Simulation summary

When Fe4Al3Ge (Pmmm) is calculated with r²SCAN+DMFT at 600 K with a fixed double counting, paramagnetic, the charge gap of the paramagnetic DMFT solution is 0.0 eV, the largest single-axis instantaneous local moment from dynamical mean-field theory is 2.07 μ_B and the DMFT persistent local moment is 1.40 μ_B.

We ran PBEsol+DMFT at 600 K with a fixed double counting, paramagnetic on TaMn3 (P3m1) and found that its charge gap of the paramagnetic DMFT solution is 0.0 eV, its largest single-axis instantaneous local moment from dynamical mean-field theory is 3.68 μ_B and its largest long-time local moment (z component, paramagnetic DMFT) is 3.50 μ_B.

We ran PBEsol+DMFT at 600 K with a fixed double counting, paramagnetic on PdNb3S6 (P6322) and found that its charge gap of the paramagnetic DMFT solution is 0.0 eV, its DMFT mass enhancement is 1.18, its γ per formula unit (DMFT) is 24.2 mJ/(mol K²), its DMFT instantaneous local magnetic moment is 1.676 μ_B and its DMFT persistent local moment is 0.20 μ_B.

When Co2PS3 (P21) (double counting: fixed, bands: r2scan, kelvin: 600) is calculated with r²SCAN+DMFT at 600 K with no U on the anions and a fixed double counting, paramagnetic, the charge gap of the paramagnetic DMFT solution is 0.0 eV, the largest long-time local moment (z component, paramagnetic DMFT) is 0.47 μ_B and the largest single-axis instantaneous local moment from dynamical mean-field theory is 1.36 μ_B.

We ran r²SCAN+DMFT at 600 K with a fixed double counting, paramagnetic on ThRu2Ge2 (I4/mmm) and found that its charge gap of the paramagnetic DMFT solution is 0.0 eV, its DMFT mass enhancement is 1.06, its γ per formula unit (DMFT) is 4.8 mJ/(mol K²), its largest single-axis instantaneous local moment from dynamical mean-field theory is 1.45 μ_B and its largest long-time local moment (z component, paramagnetic DMFT) is 0.03 μ_B.

When Ni3Ir13 (Amm2) is calculated with PBEsol+DMFT at 600 K with a fixed double counting, paramagnetic, the charge gap of the paramagnetic DMFT solution is 0.0 eV, the DMFT mass enhancement is 1.16, the γ per formula unit (DMFT) is 46.7 mJ/(mol K²), the largest single-axis instantaneous local moment from dynamical mean-field theory is 1.09 μ_B and the largest long-time local moment (z component, paramagnetic DMFT) is 0.22 μ_B.

We ran r²SCAN+DMFT at 600 K with a fixed double counting, paramagnetic on Ni5B2 (C2/c) and found that its charge gap of the paramagnetic DMFT solution is 0.0 eV, its DMFT mass enhancement is 1.27, its γ per formula unit (DMFT) is 9.0 mJ/(mol K²), its largest single-axis instantaneous local moment from dynamical mean-field theory is 1.02 μ_B and its largest long-time local moment (z component, paramagnetic DMFT) is 0.06 μ_B.

When ZrFe6Sn6 (P6/mmm) is calculated with r²SCAN+DMFT at 600 K with a fixed double counting, paramagnetic, the charge gap of the paramagnetic DMFT solution is 0.0 eV, the largest single-axis instantaneous local moment from dynamical mean-field theory is 2.25 μ_B and the DMFT persistent local moment is 1.66 μ_B.

When Mo3B2 (P4/mbm) (j: 0.27, double counting: fixed, bands: r2scan, kelvin: 600) is calculated with r²SCAN+DMFT at 600 K with J = 0.27 eV and a fixed double counting, paramagnetic, the charge gap of the paramagnetic DMFT solution is 0.0 eV, the DMFT mass enhancement is 1.08, the γ per formula unit (DMFT) is 5.8 mJ/(mol K²), the largest long-time local moment (z component, paramagnetic DMFT) is 0.08 μ_B and the largest single-axis instantaneous local moment from dynamical mean-field theory is 1.659 μ_B.

When Ti6PtIn (Pm-3) is calculated with r²SCAN+DMFT at 600 K with a fixed double counting, paramagnetic, the charge gap of the paramagnetic DMFT solution is 0.0 eV, the DMFT mass enhancement is 1.19 and the DMFT instantaneous local magnetic moment is 1.619 μ_B.

We ran PBEsol+DMFT at 600 K with a fixed double counting, paramagnetic on Fe14CoAl (Cmmm) and found that its charge gap of the paramagnetic DMFT solution is 0.0 eV, its largest single-axis instantaneous local moment from dynamical mean-field theory is 2.45 μ_B and its largest long-time local moment (z component, paramagnetic DMFT) is 1.98 μ_B.

We ran r²SCAN+DMFT at 600 K with a fixed double counting, paramagnetic on Hf2TiC3 (P-3m1) and found that its charge gap of the paramagnetic DMFT solution is 0.0 eV, its DMFT mass enhancement is 1.02, its γ per formula unit (DMFT) is 1.8 mJ/(mol K²), its DMFT instantaneous local magnetic moment is 1.454 μ_B and its DMFT persistent local moment is 0.06 μ_B.

We ran r²SCAN+DMFT at 600 K with a fixed double counting, paramagnetic on Ti2In2N (R-3m) and found that its charge gap of the paramagnetic DMFT solution is 0.0 eV, its DMFT mass enhancement is 1.17, its γ per formula unit (DMFT) is 7.6 mJ/(mol K²), its DMFT instantaneous local magnetic moment is 1.544 μ_B and its DMFT persistent local moment is 0.11 μ_B.

We ran PBEsol+DMFT at 600 K with a fixed double counting, paramagnetic on MoNi4As2 (P42/mnm) and found that its charge gap of the paramagnetic DMFT solution is 0.0 eV, its DMFT mass enhancement is 1.35, its γ per formula unit (DMFT) is 12.3 mJ/(mol K²), its largest single-axis instantaneous local moment from dynamical mean-field theory is 1.89 μ_B and its largest long-time local moment (z component, paramagnetic DMFT) is 0.28 μ_B.

We ran PBEsol+DMFT at 600 K with a fixed double counting, paramagnetic on TiNb5C6 (C2/m) and found that its charge gap of the paramagnetic DMFT solution is 0.0 eV, its DMFT mass enhancement is 1.07, its γ per formula unit (DMFT) is 11.5 mJ/(mol K²), its DMFT instantaneous local magnetic moment is 1.654 μ_B and its DMFT persistent local moment is 0.06 μ_B.

When Zr5CuBi3 (P63/mcm) is calculated with PBEsol+DMFT at 600 K with a fixed double counting, paramagnetic, the charge gap of the paramagnetic DMFT solution is 0.0 eV, the DMFT mass enhancement is 1.00, the γ per formula unit (DMFT) is 12.1 mJ/(mol K²), the largest single-axis instantaneous local moment from dynamical mean-field theory is 0.48 μ_B and the largest long-time local moment (z component, paramagnetic DMFT) is 0.01 μ_B.

We ran r²SCAN+DMFT at 600 K with a fixed double counting, paramagnetic on Sr2Fe2Si2C (C2/m) and found that its charge gap of the paramagnetic DMFT solution is 0.0 eV, its DMFT mass enhancement is 1.20, its γ per formula unit (DMFT) is 7.6 mJ/(mol K²), its largest single-axis instantaneous local moment from dynamical mean-field theory is 1.67 μ_B and its largest long-time local moment (z component, paramagnetic DMFT) is 0.15 μ_B.

When HfGa2-type TiAl2 is calculated with PBEsol+DMFT at 600 K with a fixed double counting, paramagnetic, the charge gap of the paramagnetic DMFT solution is 0.0 eV, the DMFT mass enhancement is 1.16, the γ per formula unit (DMFT) is 2.6 mJ/(mol K²), the DMFT instantaneous local magnetic moment is 1.656 μ_B and the DMFT persistent local moment is 0.09 μ_B.

When CoPb2 (I4/mcm) is calculated with PBEsol+DMFT at 600 K with a fixed double counting, paramagnetic, the charge gap of the paramagnetic DMFT solution is 0.0 eV, the DMFT mass enhancement is 2.10, the γ per formula unit (DMFT) is 13.3 mJ/(mol K²), the largest single-axis instantaneous local moment from dynamical mean-field theory is 1.57 μ_B and the largest long-time local moment (z component, paramagnetic DMFT) is 0.78 μ_B.

When FeGe (C2/m) is calculated with r²SCAN+DMFT at 600 K with a fixed double counting, paramagnetic, the charge gap of the paramagnetic DMFT solution is 0.0 eV, the largest single-axis instantaneous local moment from dynamical mean-field theory is 2.09 μ_B and the largest long-time local moment (z component, paramagnetic DMFT) is 1.27 μ_B. As measured, FeGe (hexagonal kagome (CoSn type), P6/mmm) has a band gap of 0 eV (metallic, no gap).

We ran PBEsol+DMFT at 600 K with a fixed double counting, paramagnetic on NbNi3 (Pmmn) and found that its charge gap of the paramagnetic DMFT solution is 0.0 eV, its DMFT mass enhancement is 1.30, its γ per formula unit (DMFT) is 7.6 mJ/(mol K²), its largest single-axis instantaneous local moment from dynamical mean-field theory is 1.74 μ_B and its largest long-time local moment (z component, paramagnetic DMFT) is 0.10 μ_B.

We ran r²SCAN+DMFT at 600 K with a fixed double counting, paramagnetic on Th6Mn23-type Lu6Fe23 (Fm-3m) and found that its charge gap of the paramagnetic DMFT solution is 0.0 eV, its largest single-axis instantaneous local moment from dynamical mean-field theory is 2.35 μ_B and its largest long-time local moment (z component, paramagnetic DMFT) is 1.81 μ_B.

We ran PBEsol+DMFT at 600 K with U = 7 eV, paramagnetic on Ba3CrN3 (P63/m) (u: 7.0, double counting: following, bands: pbesol, kelvin: 600) and found that its charge gap of the paramagnetic DMFT solution is 0.0 eV, its DMFT mass enhancement is 1.04, its γ per formula unit (DMFT) is 4.1 mJ/(mol K²), its largest long-time local moment (z component, paramagnetic DMFT) is 0.03 μ_B and its largest single-axis instantaneous local moment from dynamical mean-field theory is 1.662 μ_B.

When TiGaAl (I41/amd) is calculated with r²SCAN+DMFT at 600 K with a fixed double counting, paramagnetic, the charge gap of the paramagnetic DMFT solution is 0.0 eV, the DMFT mass enhancement is 1.14 and the DMFT instantaneous local magnetic moment is 1.612 μ_B.

When Rh2FeGa (Fm-3m) (double counting: fixed, bands: r2scan, kelvin: 600) is calculated with r²SCAN+DMFT at 600 K with a fixed double counting, paramagnetic, the charge gap of the paramagnetic DMFT solution is 0.0 eV, the largest long-time local moment (z component, paramagnetic DMFT) is 2.98 μ_B and the largest single-axis instantaneous local moment from dynamical mean-field theory is 3.12 μ_B.

When Ta2MnAl3 (R-3m) (double counting: fixed, kelvin: 600) is calculated with r²SCAN+DMFT at 600 K with a fixed double counting, paramagnetic, the charge gap of the paramagnetic DMFT solution is 0.0 eV and the largest single-axis instantaneous local moment from dynamical mean-field theory is 2.45 μ_B.

We ran PBEsol+DMFT at 600 K with a fixed double counting, paramagnetic on Zr3TiCu2 (P4mm) and found that its charge gap of the paramagnetic DMFT solution is 0.0 eV, its DMFT mass enhancement is 1.04, its γ per formula unit (DMFT) is 8.8 mJ/(mol K²), its largest single-axis instantaneous local moment from dynamical mean-field theory is 1.66 μ_B and its largest long-time local moment (z component, paramagnetic DMFT) is 0.10 μ_B.

When Mn2SiB2 (Cmmm) (double counting: following, bands: pbesol, kelvin: 600) is calculated with PBEsol+DMFT at 600 K, paramagnetic, the charge gap of the paramagnetic DMFT solution is 0.0 eV, the DMFT mass enhancement is 2.65, the γ per formula unit (DMFT) is 46.7 mJ/(mol K²), the largest long-time local moment (z component, paramagnetic DMFT) is 0.96 μ_B and the largest single-axis instantaneous local moment from dynamical mean-field theory is 2.10 μ_B.

When TiAl3C3 (P63/mmc) is calculated with r²SCAN+DMFT at 600 K with a fixed double counting, paramagnetic, the charge gap of the paramagnetic DMFT solution is 0.0 eV, the DMFT mass enhancement is 1.20, the γ per formula unit (DMFT) is 3.8 mJ/(mol K²), the largest single-axis instantaneous local moment from dynamical mean-field theory is 1.52 μ_B and the largest long-time local moment (z component, paramagnetic DMFT) is 0.15 μ_B.

We ran PBEsol+DMFT at 600 K with a fixed double counting, paramagnetic on Th6Mn23-type Hf6Co23 and found that its charge gap of the paramagnetic DMFT solution is 0.0 eV, its largest single-axis instantaneous local moment from dynamical mean-field theory is 1.80 μ_B and its largest long-time local moment (z component, paramagnetic DMFT) is 1.39 μ_B.

When ZrTiAs (I4/mmm) is calculated with PBEsol+DMFT at 600 K with a fixed double counting, paramagnetic, the charge gap of the paramagnetic DMFT solution is 0.0 eV, the DMFT mass enhancement is 1.22, the γ per formula unit (DMFT) is 4.4 mJ/(mol K²), the DMFT instantaneous local magnetic moment is 1.648 μ_B and the DMFT persistent local moment is 0.23 μ_B.

When Y3Ni3Ga8 (Cm) is calculated with r²SCAN+DMFT at 600 K with a fixed double counting, paramagnetic, the charge gap of the paramagnetic DMFT solution is 0.0 eV, the DMFT mass enhancement is 1.10, the γ per formula unit (DMFT) is 15.6 mJ/(mol K²), the largest single-axis instantaneous local moment from dynamical mean-field theory is 1.00 μ_B and the largest long-time local moment (z component, paramagnetic DMFT) is 0.00 μ_B.